Calculated properties

With hybrid DFT (HSE06), we obtain for Li3CuV4O12 (space group C2) a calculated E$_{g}$^dir of 1.97 eV.
With hybrid DFT (HSE06), we obtain for hafnon (hafnium orthosilicate) a calculated E$_{g}$^dir of 7.63 eV.
With hybrid DFT (HSE06), we obtain for NaInSi2O6 (space group C2/c) a calculated E$_{g}$^dir of 5.81 eV.
Measurements on CuGaTe2 (I-42d) find a band gap of 1.23 eV (chalcopyrite), a band gap of 1.24 eV (300 K, p-type) and a density of 5.99 g/cm³ (chalcopyrite). With HSE06+D3, we obtain for chalcopyrite copper gallium telluride a calculated E$_{g}$^dir of 1.58 eV, a calculated electronic band gap E$_{g}$ with SOC included of 1.33 eV, a theoretical density of 6.15 g/cc and a decomposition energy ΔE$_{d}$ (compound minus competing phases) of -46 meV/atom.
With HSE06+D3, we obtain for Ag$_{2}$Ga$_{2}$Te$_{3}$S (space group C2, #5) a calculated E$_{g}$^dir of 1.55 eV, a calculated electronic band gap E$_{g}$ with SOC included of 1.41 eV, a theoretical density of 5.95 g/cc and a decomposition energy ΔE$_{d}$ (compound minus competing phases) of 21 meV/atom.
Calculations on AlV$_{3}$O$_{9}$ (space group C2/c, #15) with hybrid DFT (HSE06) yield a calculated E$_{g}$^dir of 3.90 eV.
Calculations on Mg11Mn2O13 (space group Immm) with r2SCAN+U yield a calculated E$_{g}$^dir of 3.49 eV.
In experiments on NaTaO3 (Pnma), the optical gap is 4.0 eV (at room temperature, from the onset of optical absorption). With hybrid DFT (HSE06), we obtain for tetragonal sodium tantalum oxide (space group P4/mbm, #127) a calculated E$_{g}$^dir of 4.21 eV.
With hybrid DFT (HSE06), we obtain for Ga$_{2}$TeSe$_{2}$ (space group I4$_{1}$md, #109) a calculated E$_{g}$^dir of 2.66 eV and a calculated electronic band gap E$_{g}$ with SOC included of 2.32 eV.
With hybrid DFT (HSE06), we obtain for β-potassium tetrafluoroargentate(II) a calculated E$_{g}$^dir of 2.77 eV and a calculated electronic band gap E$_{g}$ with SOC included of 2.37 eV.
Calculations on Tl$_{2}$MnSnTe$_{4}$ (space group I-42m, #121) with hybrid DFT (HSE06) yield a calculated E$_{g}$^dir of 1.11 eV, a calculated electronic band gap E$_{g}$ with SOC included of 0.92 eV, a theoretical density of 6.80 g/cc and a decomposition energy ΔE$_{d}$ (compound minus competing phases) of -18 meV/atom.
In experiments on In3AlP4 (alloy, P63mc), the band gap is 2.05 eV (nanostructure, 300 K, cathodoluminescence). With hybrid DFT (HSE06), we obtain for In$_{3}$AlP$_{4}$ (space group I-42m, #121) a calculated E$_{g}$^dir of 1.99 eV and a calculated electronic band gap E$_{g}$ with SOC included of 1.95 eV.